Ga3In2P5 (100) surface [Imm2], 8.0 Å slab | PBE0@PBE | computed energy band gap: 2.71 eV; vs observed: Ga0.6In0.4P (alloy, F-43m): optical gap = 1.85 eV (continuous film 3-3.5 nm thick on GaP(111), ion-implanted and annealed, light absorption edge extrapolation)
low cristobalite (silica) | LDA | computed energy band gap: 5.32 eV; vs observed: SiO2 (phase not stated): band gap = 8.95 eV
KNi2Se2 [I4/mmm], (100) surface, 5.8 Å film | WC | computed energy band gap: 0.00 eV; vs observed: bulk KNi2Se2 (I4/mmm): band gap = 0 eV (metallic, no gap)
Y2SiGeO7 [Cm] | GW (G0W0 from PBE) | computed energy band gap: 6.68 eV
AsP [C2], sheet, 1 layer | HSEsol | computed energy band gap: 1.25 eV; vs observed: bulk AsP (alloy, Cmce): band gap = 0.23 eV (FTIR absorption)
Si2CGe (110) surface [I-42d], 8.8 Å slab | rev-vdW-DF2 (remark: doubtful: the gap is so narrow that the bands may be crossed or inverted) | computed energy band gap: 0.06 eV
HfGe2Si3N8 [Pm] | r2SCAN+D3(BJ) | computed energy band gap: 3.15 eV
β-NaFeO2-type lithium thiogallate (100) surface, 9.8 Å slab | HSE06@PBE | computed energy band gap: 3.61 eV; vs observed: bulk LiGaS2 (Pna21): band gap = 4.15 eV